With DFT (PBE), we obtain for lutetium pyrosilicate [No. 12] a mean atomic volume of 13 Å3/atom. Experiment gives it a volume of 12.51 Å³/atom (293 K, diffraction).
With DFT-LDA, we obtain for a neutral S vacancy (next to 3 Sc) in ScVS2Se2 [P3m1] (24-atom cell) a DOS within ~0.4 eV of EF of 0.495 states/eV per atom, a spin polarization ratio near the Fermi energy of -10.55 %, a total spin magnetic moment of the cell of 3.066 μB and a largest local spin magnetic moment μ_spin of 0.957 μB.
With PET-OMat-S (machine-learned potential), we obtain for the (0001) facet of hexagonal lanthanum chloride [No. 176] (8.6 Å thick) a surface energy γ of 0.3 J/m^2.
Calculations on GaAlAs2 [P3m1] with DFT (PBEsol) yield a calculated band gap of 0.7 eV.
With DFT (PBEsol), we obtain for a neutral O-site vacancy (site 1 of 4) in Sr2CaTa3O9 [No. 123] (calculated in a cell of 30 atoms) a DOS within ~0.4 eV of EF of 0.274 states/eV per atom.
With DFT (PBE), we obtain for the (10-10) surface of Li3YBi2 [P-3m1] (8.1 Å film) an average nearest-neighbor distance of 2.874 Å, a vertical distance between the film's topmost and bottommost nuclei of 7.240 Å and a shortest interatomic distance d_min of 2.769 Å.
With DFT (PBE), we obtain for Cu incorporated on the Pb sublattice in ScPb2TaO6 [No. 38] (1 out of 8) a total spin magnetic moment of the cell of 1 μB and a largest local spin magnetic moment μ_spin of 0.615 μB.
Calculations on the (111) facet of awaruite (Ni3Fe) (6.0 Å thick) with DFT (PBEsol) yield a workfunction of 5.2 eV.
With DFT-LDA, we obtain for a neutral Ti-site vacancy (site 2 of 2) in HfTi3O8 [No. 65] (pure-element reservoirs, 24-atom supercell) (remark: doubtful: it includes the strain energy of another functional's geometry) a formation energy E_f of 16.1 eV.
Calculations on La2HfWO8 [No. 7] with DFT (PBEsol) yield a calculated largest Eg near the Fermi energy of 2.921 eV and a calculated energy gap between occupied and unoccupied states of 2.921 eV.
Calculations on the (010) facet of SnGeSi [No. 8] (8.4 Å layer with hydrogen surface passivation) with DFT (PBE) yield an ionization potential of 4.6 eV.
Calculations on a sheet of Ti2Sn2S4TeSe3 with PW91 yield a calculated band gap of 0.0 eV.
Calculations on the (11-20) facet of HgCd2S2Se [No. 156] (4.3 Å thick) with HSE06 hybrid DFT yield an ionization potential of 6.4 eV.
With DFT (PBEsol), we obtain for palladium a DOS within ~0.2 eV of EF of 2.126 states/eV per atom and a ⟨vF⟩ of 3.001 10⁵ m/s.
With HSE06@PBE, we obtain for reidite (zirconium silicate) a calculated largest Eg near the Fermi energy of 6.434 eV and a calculated energy gap between occupied and unoccupied states of 6.434 eV. Experimentally, ZrSiO4 (amorphous) has a band gap of 6.0 eV.
Calculations on rhombohedral perovskite cesium germanium iodide with r2SCAN meta-GGA yield a mean atomic volume of 45 Å3/atom. As measured, it has a volume of 42.79 Å³/atom (293 K, diffraction).
With PET-OMAD-S (machine-learned potential), we obtain for TiNbC2 [No. 10] a bulk modulus of 252 GPa.
With DFT (PBEsol), we obtain for Sn4Ge10SiC [No. 6] a DOS within ~0.4 eV of EF of 0.162 states/eV per atom.
With r2SCAN meta-GGA, we obtain for the (010) facet of Mg2HgZnO4 [No. 38] (12.0 Å thick) a surface energy γ of 0.8 J/m^2.
With DFT (PBE), we obtain for HfZrTi2O8 [No. 6] (remark: doubtful: it includes the strain energy of another functional's geometry) a HfTiO4–ZrTiO4 mixing energy (P21/m endmembers as reference) of -0.114 meV per atom.
Calculations on Nb substituting for Sn (next to 2 S and 4 Se) in SnSSe [C2/m] (12.5% Nb) with PBE+D3(BJ) (remark: doubtful: the moment doesn't fit the electron count, so bands are partly filled on this k-mesh) yield a total spin magnetic moment of the cell of 0.557 μB and a largest local spin magnetic moment μ_spin of 0.249 μB.
Calculations on the (11-20) facet of Cu4Al3 [No. 166] (4.0 Å thick) with PET-OMat-S (machine-learned potential) yield a surface energy γ of 1.3 J/m^2.
With Stillinger-Weber (force field), we obtain for the (11-20) facet of CdZnSSe [No. 160] (8.1 Å thick) a surface energy γ of 0.9 J/m^2.
Calculations on a 2D sheet of NbMoS4 [No. 8] (N = 2 layers) with r2SCAN meta-GGA yield a workfunction of 6.2 eV.